First-principles data

Crystal & Symmetry & Case & Method & Remark & Result & experimental value \\
\hline
HfTi$_{2}$Nb$_{3}$C$_{5}$N & Cm & +6.75% shear, axes [001] and [010] & DFT-PBE & - & average DOS within approximately ±0.4 eV of the Fermi level 0.300 states/eV per atom; total energy per atom referenced to zero strain 34.76 meV per atom; shear stress 15.11 GPa & - \\
PbSi & Fm-3m & - & DFT-PBE & - & E$_{form}$ 0.54 eV atom⁻¹ & - \\
TiTaRu$_{2}$ & Fm$\bar{3}$m & - & DFT-r2SCAN & - & lowest zone-center optical phonon frequency (negative if imaginary) 164.7 1/cm & - \\
layered perovskite RbLaTa$_{2}$O$_{7}$ & - & ε$_{biax}$ = +3% in the (110) plane, all other strains zero & revPBE & - & calculated VBM–CBM gap 2.22 eV & unstrained RbLaTa2O7 (P4/mmm): band gap = 3.88 eV (powder, diffuse reflectance) \\
BAlN$_{2}$ & P3m1 & - & DFT-PBE & - & cell volume per atom 8.4 Å³ per atom & - \\
CoIrSi$_{2}$ & P2$_{1}$ & - & DFT-PBE & doubtful: it includes the strain energy of another functional's geometry & E$_{form}$ -0.50 eV atom⁻¹ & - \\
rock-salt CoH & - & - & WC & - & net spin moment 0.57 μB/atom & - \\
ordered Sn$_{0.5}$Ge$_{0.125}$Si$_{0.375}$ & Pm & ε_[010] = -1%, uniaxial & DFT-PBE & - & lattice parameter a 7.488 Å; b-axis length 4.246 Å; c 7.540 Å; ρ 4.647 g cm⁻³; mean nearest-neighbour distance 2.565 Å; shortest Si–X distance (X in the first shell) 2.442 Å & - \\
ordered BaSc$_{2}$Hf$_{0.5}$Zr$_{0.5}$O$_{6}$ & Pm & at a pressure of 8 GPa & MACE-MPA-0 (machine-learned potential) & - & cell volume per atom 12.5 Å³ per atom & - \\
AgBiF4 & R-3m & - & DFT-PBE & - & E$_{form}$ -1.90 eV atom⁻¹ & - \\
wurtzite InP & P6$_{3}$mc & - & DFT-PBE & - & cell volume per atom 26.3 Å³ per atom & InP (F-43m): volume = 25.03 Å³/atom (diffraction) \\
WMoS4 & P-6m2 & - & DFT (LDA) & - & calculated direct band gap 1.555 eV & Mo0.5W0.5S2 (alloy, P63/mmc): smallest direct gap = 1.86 eV (300 K, A exciton transition energy, exciton binding not added) \\